{"formula": "V2MnO3F3", "sg": "Pmn2_1, #31", "xc": "PBE+U", "average volume per atom [Å3/atom]": 11.8}
{"formula": "MnP-type PtSi", "xc": "DFT (PBEsol)", "average volume per atom [Å3/atom]": 14.9, "expt.": "volume 14.79 Å³/atom (diffraction)"}
{"formula": "NaLiTa2O6 (sodium lithium tantalum oxide)", "sg": "R3, #146", "xc": "DFT (PBE)", "average volume per atom [Å3/atom]": 12.5}
{"formula": "D022 TiAl3", "sg": "I4/mmm, #139", "xc": "DFT (r2SCAN)", "average volume per atom [Å3/atom]": 15.7}
{"formula": "Ag-In compound Ag2In3", "sg": "C2/m, #12", "xc": "DFT (PBEsol)", "average volume per atom [Å3/atom]": 21.1}
{"formula": "Ca-Ag compound CaAg3", "sg": "I4/mmm, #139", "xc": "DFT (LDA)", "average volume per atom [Å3/atom]": 18.6}
{"formula": "ScCoTeSe", "sg": "P3m1", "xc": "DFT (PBEsol)", "average volume per atom [Å3/atom]": 18.9}
{"formula": "YFeS3 (yttrium iron sulfide)", "sg": "Pm-3m, #221", "xc": "DFT (PBEsol)", "average volume per atom [Å3/atom]": 17.8}
{"formula": "Pd2SiGe", "sg": "P2_1, #4", "case": "ε_[010] = -1%, uniaxial", "xc": "PET-MAD-S 1.6 (machine-learned potential)", "average volume per atom [Å3/atom]": 15.3}
{"formula": "InGa2AlSe4 (indium gallium aluminum selenide)", "sg": "P3m1, #156", "case": "+1% isotropic strain within the (0001) plane", "xc": "PET-MAD-S 1.6+D3(BJ) (machine-learned potential)", "average volume per atom [Å3/atom]": 25.9}
{"formula": "Ag2MnN2", "sg": "P-3m1", "xc": "AM05", "average volume per atom [Å3/atom]": 11.5}
{"formula": "W-Ag compound WAg", "sg": "Cmmm, #65", "case": "under 7.5 GPa pressure", "xc": "DFT (PBEsol)", "average volume per atom [Å3/atom]": 15.5}
{"formula": "cubic CaRuO3", "sg": "Pm-3m", "xc": "DFT (PBEsol)", "average volume per atom [Å3/atom]": 11.6, "expt.": "CaRuO3 (Pnma): volume 11.29 Å³/atom (diffraction)"}
{"formula": "Be3CdO4 (beryllium cadmium oxide)", "sg": "I-42m, #121", "xc": "r2SCAN+rVV10", "average volume per atom [Å3/atom]": 8.7}
{"formula": "ZrSSe", "sg": "P-6m2", "xc": "PBE+D3(BJ)", "average volume per atom [Å3/atom]": 22.9}
{"formula": "Pb3SSeTe", "sg": "P3m1, #156", "xc": "DFT (PBEsol)", "average volume per atom [Å3/atom]": 29.0}
{"formula": "moissanite-6H (SiC)", "xc": "DFT (PBE)", "average volume per atom [Å3/atom]": 10.5, "expt.": "volume 10.36 Å³/atom (6-layer polytype, diffraction)"}
{"formula": "Hg5S4Se", "sg": "R3m", "xc": "Stillinger-Weber (force field)", "average volume per atom [Å3/atom]": 25.7}
{"formula": "GaAlAsSb", "sg": "P3m1, #156", "xc": "optB88-vdW", "average volume per atom [Å3/atom]": 26.9}
{"formula": "HgZnSeTe", "sg": "R3m", "xc": "DFT (PBE)", "average volume per atom [Å3/atom]": 30.0}
{"formula": "SiSn", "sg": "P-6m2, #187", "xc": "GFN1-xTB (tight binding)", "average volume per atom [Å3/atom]": 27.3}
{"formula": "Ba2TiPbO6 (barium titanium lead oxide)", "sg": "Amm2, #38", "xc": "MACE-MPA-0+D3(BJ) (machine-learned potential)", "average volume per atom [Å3/atom]": 14.8}
{"formula": "GaBN2", "sg": "P-62m, #189", "xc": "rev-vdW-DF2", "average volume per atom [Å3/atom]": 11.5}
{"formula": "In8P5As3", "sg": "Pm", "case": "+0.8% uniaxial strain along [100]", "xc": "GFN1-xTB (tight binding)", "average volume per atom [Å3/atom]": 27.2}
{"formula": "Ga3AlN4", "sg": "Pm", "xc": "DFT (PBEsol)", "average volume per atom [Å3/atom]": 11.1}
{"formula": "Ba2ZnMoO6 (barium zinc molybdenum oxide)", "sg": "Fm-3m, #225", "case": "under 8 GPa pressure", "xc": "DFT (PBEsol)", "average volume per atom [Å3/atom]": 12.5}
{"formula": "Bi3Te2Se", "sg": "P3m1, #156", "case": "-1.6% isotropic strain within the (0001) plane", "xc": "PET-MAD-S 1.6+D3(BJ) (machine-learned potential)", "average volume per atom [Å3/atom]": 32.8}
{"formula": "YInGa4N6 (yttrium indium gallium nitride)", "sg": "Cm, #8", "xc": "SevenNet-l3i5 (machine-learned potential)", "average volume per atom [Å3/atom]": 13.3}
{"formula": "TlAlF4 (thallium aluminum fluoride)", "sg": "I4/mcm, #140", "xc": "DFT (PBEsol)", "average volume per atom [Å3/atom]": 13.7, "expt.": "volume 14.11 Å³/atom (diffraction)"}
{"formula": "GeSi3O8", "sg": "Immm, #71", "xc": "DFT (r2SCAN)", "average volume per atom [Å3/atom]": 8.2}
{"formula": "rock-salt PbSe", "sg": "Fm-3m", "xc": "DFT (PBEsol)", "average volume per atom [Å3/atom]": 28.4, "expt.": "volume 28.71 Å³/atom (diffraction)"}
{"formula": "Pt-Mn compound PtMn2", "sg": "Immm, #71", "xc": "PET-OMat-S (machine-learned potential)", "remark": "not the ground state", "average volume per atom [Å3/atom]": 14.4}